Formula & Space group & System & Functional & Result & expt. \\
\hline
Ag$_3$Cu$_3$P$_2$S$_8$ & P1 & - & a fit to the RPA's screening (on r2SCAN's bands) & range-separation parameter 1.30 Å⁻¹ & - \\
ilmenite ZnSnO$_3$ & - & - & QSGW with the vertex & vertex-corrected QSGW band gap 4.61 eV; vertex-corrected QSGW direct band gap 4.70 eV & optical gap 3.7 eV (at an unstated temperature, by optical absorption) \\
Gd$_3$Ni$_6$Ga$_2$ & Im-3m & - & r²SCAN & elastic shear modulus 55 GPa; Young's modulus E 141 GPa & - \\
Cu$_5$Sn$_2$Te$_7$ & C2 & - & r2SCAN+rVV10 & crystal density 6.23 g/cc; formation energy with respect to competing phases -21 meV atom⁻¹; cohesive energy 3.38 eV/atom; density of states at the Fermi level 0.28 per eV per atom & - \\
RaCaNi & P21/m & - & r2SCAN+rVV10 & mean atomic volume 36.0 A^3/atom & - \\
Sr$_3$AgMg$_8$(PO$_4$)$_8$ & P-1 & - & PBE0 & formation energy -2.69 eV/atom & - \\
Ta4ZnB & P4/mcc & - & r2SCAN, Reuss's bound at 300 K & r2SCAN Reuss-averaged bulk modulus at room temperature 209.3 GPa & - \\
Ba4In2Te2Se5 & P4/mbm & - & r²SCAN & ε$_∞$ (r2SCAN) 6.29 & - \\
(31-1) Y$_2$Zr$_2$N$_3$ surface & C2/m & sites: 2 & RPA, on RPBE's structures & adsorption energy of CO in the random phase approximation -2.60 eV & - \\
Y$_9$In$_3$N$_2$ & P-3m1 & - & r2SCAN+rVV10 & crystal density 5.78 g/cc; formation energy with respect to competing phases 42 meV atom⁻¹; cohesive energy 4.98 eV/atom; density of states at the Fermi level 0.63 per eV per atom & - \\
NaCuTe & P4/nmm & - & HSE06 & mean atomic volume 22.9 A^3/atom & volume 22.73 Å³/atom (diffraction) \\
(11-21) Sc$_6$MnSb$_2$ surface & P-62m & - & r²SCAN & surface energy 1.22 J m-2 & - \\
LaMgAl$_3$O$_7$ & Cmm2 & - & r²SCAN & formation energy -3.26 eV/atom & - \\
InRuO4 & I41md & - & r²SCAN & magnetic moment 0.00 Bohr magnetons per atom & - \\
(100) FeSi$_{26}$C$_{27}$ surface & F-43m & - & r²SCAN & surface energy 3.67 J m-2 & - \\
Dy$_4$Sb$_3$ & I-43d & - & r²SCAN & elastic shear modulus 34 GPa; Young's modulus E 88 GPa & - \\